MoZr2TiSi8 (molybdenum zirconium titanium silicide) [Amm2, No. 38], with the lattice vectors of HfZr2TiSi8 by DFT-r2SCAN → theoretical electronic band gap 0.00 eV
lithium arsenide [Fm-3m, No. 225] by DFT-PBEsol → theoretical electronic band gap 1.14 eV
intermetallic Pt3IrAl4 [R3, No. 146] by DFT-r2SCAN → theoretical electronic band gap 0.00 eV
SnSi7C4 [P3m1] by GFN1-xTB (tight binding) → theoretical electronic band gap 0.00 eV
TiSn2Si3O12 [P2, No. 3], under biaxial strain of +2% in the (100) plane by DFT-r2SCAN → theoretical electronic band gap 4.04 eV
wurtzite cadmium selenide by GW (G₀W₀@PBE) → theoretical electronic band gap 1.22 eV; vs experiment: band gap = 1.7 eV (hexagonal)
C [Fd-3m] by DFT-PBEsol → theoretical electronic band gap 4.06 eV; vs experiment: band gap = 5.6 eV (diamond, 300 K)
PbF2 [Fm-3m] by GW (G₀W₀@PBE) → theoretical electronic band gap 6.18 eV; vs experiment: band gap = 5.0 eV (CaF2 type, approximate)
scheelite hafnium germanate by PBE0@PBE → theoretical electronic band gap 7.03 eV
intermetallic ZrPdAuIn [P4mm, No. 99] by DFT (LDA) → theoretical electronic band gap 0.00 eV
hafnium titanate [Pmc2_1, No. 26] by revTPSS → theoretical electronic band gap 3.02 eV; vs experiment: HfTiO4 (orthorhombic, Pbcn): optical gap = 3.42 eV (film, annealed, indirect allowed transition, XPS Hf:Ti 0.38:0.62, optical absorption)
Nb3MoS8 (niobium molybdenum sulfide) [Cm, No. 8], ε_biax = +2.4% in the (100) plane, all other strains zero by PBE+D3(BJ) → theoretical electronic band gap 0.00 eV
monoclinic aluminum niobate [C2/m, No. 12], ε_biax = +4.5% in the (100) plane, all other strains zero by HSE06@PBE → theoretical electronic band gap 5.40 eV
PbSrHfTiO6 [F-43m, No. 216] by WC → theoretical electronic band gap 2.53 eV
Au2AsPO8 [C2], +0.5% biaxial strain in the (001) plane by HSE06@PBE → theoretical electronic band gap 3.49 eV
Co3S4 [Fd-3m], +2% biaxial strain in the (001) plane by DFT-PBEsol → theoretical electronic band gap 0.00 eV
Al4P3Sb [Cm, No. 8], sheared by +1.2% between the [010] and [001] axes by HSE06@PBE → theoretical electronic band gap 1.32 eV
manganese diselenide [Pa-3, No. 205], spin-restricted by DFT-PBEsol → theoretical electronic band gap 0.00 eV
KH2PO3S [Cm] by GW (G₀W₀@PBE) → theoretical electronic band gap 7.35 eV
intermetallic RuRhCo6 [Pmm2, No. 25], sheared by +5.4% between the [010] and [001] axes by DFT-PBEsol → theoretical electronic band gap 0.00 eV
In3GaP2As2 [Cm, No. 8], under biaxial strain of +2% in the (001) plane by PBE0 (remark: doubtful: the step to a band edge, which was taken from another method's bands, may not hold here) → theoretical electronic band gap 0.82 eV
Ca2AlTaO6 [I4/m], -3% uniaxial strain along [100], other dimensions held by HSE06@PBE → theoretical electronic band gap 5.98 eV
tin disulfide, nanosheet by HSEsol → theoretical electronic band gap 2.33 eV
cubic perovskite cesium calcium bromide [Pm-3m, No. 221] by HSE06@PBE → theoretical electronic band gap 5.56 eV
HfTi3O8 (hafnium titanium oxide) [C2/m, No. 12], +1.6% strain applied along the [001] axis by HSE06+D3(BJ)-ATM → theoretical electronic band gap 3.43 eV
HfGeSi2O8 [P2/m, No. 10] by WC → theoretical electronic band gap 1.84 eV
InLiH2F2 [R3m], at 6 GPa by HSE06@PBE → theoretical electronic band gap 3.22 eV
TiZrO4 (titanium zirconium oxide) [Cmmm, No. 65] by GW (G₀W₀@PBE) → theoretical electronic band gap 3.52 eV; vs experiment: TiZrO4 (alloy, Pbcn): band gap = 3.65 eV (diffuse reflectance at room temperature)
In3SbS4 [I-42m] by DFT-PBEsol (remark: doubtful: the gap is so narrow that the bands may be crossed or inverted) → theoretical electronic band gap 0.07 eV
InGa3Sb3As [Amm2, No. 38] by r2SCAN+D3(BJ)-ATM → theoretical electronic band gap 0.00 eV
HfZrWN3 (hafnium zirconium tungsten nitride) [P3m1, No. 156] by DFT-PBEsol → theoretical electronic band gap 0.00 eV
BaCaTi2O6 (barium calcium titanium oxide) [P4/mmm, No. 123] by DFT-PBE → theoretical electronic band gap 1.78 eV